At the DFT (LDA) level, Mg3Zn3S5Se [P3m1] shows a mean electron effective mass of 0.18 m_e.
According to DFT-PBEsol, C4VMo7 [P3m1] has a longitudinal speed of sound in a polycrystal of 7.430 km/s, a transverse speed of sound in a polycrystal of 4.162 km/s and an elastic Debye temperature of 601.5 K.
According to r2SCAN+SOC, Ba4Pd4Te3Se [Imm2] (+3% biaxial strain in the (010) plane) (remark: doubtful: the gap is so narrow that the bands may be crossed or inverted) has a calculated smallest direct gap of 0.098 eV.
According to HSE06+BSE, Na2H2ClF3 [Pm] (+3% biaxial strain in the (001) plane) has a binding energy of the lowest direct exciton of 1.590 eV, an energy of the lowest bright exciton of 4.669 eV and a refractive index at 589 nm with excitons of 1.471.
At the optB86b-vdW level, Cu2SiSe3 [Imm2] shows a formation energy of -0.3 eV/atom.
According to DFT-PBEsol, Ti4WIn3 [P4/mmm] has a bulk modulus of 120 GPa.
At the QSGW level, Ba2AlNbO6 (barium aluminum niobate) [Fm-3m] (on the lattice of Ba2AlBiO6) shows a calculated band gap of 5.6 eV.
At the B3LYP level, Sc4Al3GaO12 (scandium aluminum gallium oxide) [P-1] shows a volume of 10 Å³/atom.
According to DFT-r2SCAN, Sc2Pd2Zn intermetallic [C2/m] has a volume of 18 Å³/atom.
At the PET-OMAD-S (machine-learned potential) level, BaCaAuP (barium calcium gold phosphide) [F-43m] shows a longitudinal speed of sound in a polycrystal of 3.325 km/s, a transverse speed of sound in a polycrystal of 1.650 km/s and an elastic Debye temperature of 186.9 K.
At the DFT-r2SCAN level, cubic rubidium tantalate (on the lattice of KTaO3) (remark: doubtful: two programs disagree under PBEsol) shows a lowest optical phonon at the zone centre (negative if imaginary) of 14.75 cm⁻¹.
At the DFT-PBEsol level, Zr3O2S [P63/mmc] (remark: without LO-TO splitting) shows a highest zone-center phonon frequency of 445 cm-1.
According to HSE06+D3(BJ), CoRh3O8 (cobalt rhodium oxide) [R-3m] (remark: doubtful) has a formation energy of -0.5 eV/atom.
At the MS-B86bl level, AuSb2 (gold diantimonide) [Pnnm] shows a volume of 26 Å³/atom. Measurements on AuSb2 (Fm-3m) find a volume of 24.57 Å³/atom (diffraction).
According to DFT-HSE06, LaAuO2 [R-3m] (+1.5% biaxial strain in the (0001) plane, other dimensions held) (remark: without LO-TO splitting) has a highest zone-center phonon frequency of 625 cm-1.
According to DD-r2SCANH, Cd2CuInS4 (cadmium copper indium sulfide) [I-42m] has a calculated band gap of 1.5 eV.